Computed values

GAM run on CoCu₄In [F4̄3m] (remark: not the ground state) finished: density of states within about 0.2 eV of the Fermi level = 1.131 states/eV per atom, spin polarisation near the Fermi level = -62.93 %, largest spin moment on one atom = 1.800 μB
r2SCAN run on Sb₂O₅ [C2/c] finished: lattice constant a = 12.70 Å, lattice constant b = 4.807 Å, lattice constant c = 5.447 Å, density = 6.655 g/cm³, mean distance to the nearest neighbour = 1.944 Å, β of the conventional cell = 103.7 °; vs experiment: a = 12.65, b = 4.78, c = 5.42 Å (powder, X-ray diffraction, on the paper's own axes), density 6.7 g/cm³
PBEsol+DMFT run on Mg₂NiN₂ [Fmmm] finished: largest lasting moment of a d shell in the paramagnet = 0.354 μB, largest instantaneous moment of a d shell = 1.111 μB, mass enhancement of the quasiparticles = 1.559
HSE06 run on TiHfMoC₃ [Imm2] finished: calculated band gap = 0.00 eV
PET-OMAD-S (machine-learned potential) run on In₃Al₂N₂P₃ [R3m] finished: shear modulus (Hill average) = 37.58 GPa, Young's modulus (Hill average) = 98.85 GPa, elastic constant C11 = 145.6 GPa, elastic constant C12 = 61.77 GPa, elastic constant C13 = 52.06 GPa, elastic constant C33 = 181.5 GPa
r2SCAN run on RbNbO₃ [R3m] finished: volume = 13.7 Å³ per atom; vs experiment: RbNbO3 (P-1): volume 17.27 Å³/atom (diffraction)
HSE06 run on NaScO2 [P63/mmc] finished: calculated smallest direct gap = 6.186 eV
r2SCAN run on PbGe7 [P3m1] finished: formation energy = 0.12 eV per atom
PBE0 run on Cs₂Mg₂Si₂O₇ [P3̄1m] finished: calculated smallest direct gap = 6.878 eV
optPBE-vdW run on VPd₂Ag [P4/mmm] finished: volume = 15.5 Å³ per atom
EAM (force field) run on AuAl [P2₁3], using the PdAl cell parameters (remark: without LO-TO splitting) finished: highest zone-center phonon = 288 cm⁻¹
PET-OMAD-S (machine-learned potential) run on Li₆Cl₂IBr₃ [P1] finished: shear modulus (Hill average) = 6.17 GPa, Young's modulus (Hill average) = 16.85 GPa, highest zone-centre vibration of the computed cell = 373.9 cm⁻¹, energy of mixing from Li3ClI2 and Li3ClBr2 in the Imm2 structure = 2.725 meV/atom, Poisson's ratio (Hill average) = 0.365, longitudinal speed of sound in a polycrystal = 3.238 km/s